Computed values

WC run on potassium lanthanum tin oxide (KLaSn₂O₆) [P4/mmm, No. 123], at 7.5 GPa finished: mean atomic volume = 13.1 A^3/atom
PBE run on calcium cadmium antimonide (CaCd₂Sb₂) [P3̄m1, No. 164] finished: mean atomic volume = 29.5 A^3/atom [expt.: volume 28.44 Å³/atom (diffraction)]
SevenNet-l3i5 (machine-learned potential) run on TaCrN2 [P4/mmm], +4.5% biaxial strain in the (001) plane finished: mean atomic volume = 10.6 A^3/atom
PET-OMat-S+D3(BJ) (machine-learned potential) run on cadmium indium aluminum oxide (CdInAlO₄) [R3m, No. 160] finished: mean atomic volume = 12.5 A^3/atom